First-principles data

[PBEsol] Fe2LiNaAs2 [No. 99], substitutional P impurity at the As site (site 2 of 2), sublattice concentration 1/8: substitution energy = -0.71 eV
[PBE+D3(BJ)] SrPbBr2I2 [C2/m], sheet, 1 layer: ionization energy = 6.63 eV
[EAM (force field)] PtCuAl4 [I422], (100) surface, 12.3 Å film: surface energy = 1.25 J/m2
[MACE-MPA-0 (machine-learned potential)] ordered Al3Si0.5Ge0.5 [No. 187]: energy of formation = 0.11 eV/atom
[PET-MAD-S 1.6 (machine-learned potential)] Mo2PbCaO8 [No. 82], substitutional Ta impurity at the Mo site (site 1 of 2), sublattice concentration 1/4: substitution energy = -0.87 eV
[HSEsol] TaTe4 [No. 124]: theoretical band gap = 0.00 eV; vs expt.: band gap = 0 eV (metallic, no gap)
[rev-vdW-DF2] PbBr2 [No. 64] (remark: doubtful: a label or description may not fit the structure that was computed): lattice constant a = 4.468 Å, lattice constant b = 7.549 Å, lattice constant c = 12.98 Å, density = 5.566 g/cm³, mean distance to the nearest neighbour = 3.056 Å, mean spacing of the layers = 6.492 Å; vs expt.: PbBr2 (Pnma): density = 6.66 g/cm³ (given as specific gravity)
[PBE+D3(BJ)] ordered AlSe0.5S0.5 [No. 186], free-standing 2D crystal, layer number N = 1: electron affinity = 3.98 eV
[SevenNet-0 (machine-learned potential)] Ca4OF6 [No. 137]: volume = 14.9 Å³/atom
[PBEsol] TiGeSi2N4O2 [No. 1]: volume = 13.5 Å³/atom
[LDA+SOC] ordered InTe0.5Se0.5 [No. 186], free-standing 2D crystal, layer number N = 1 (remark: doubtful): ionization energy = 5.21 eV
[PBE] NiPtSi2 [No. 31], (100) surface, film thickness 3.5 Å: work function = 4.67 eV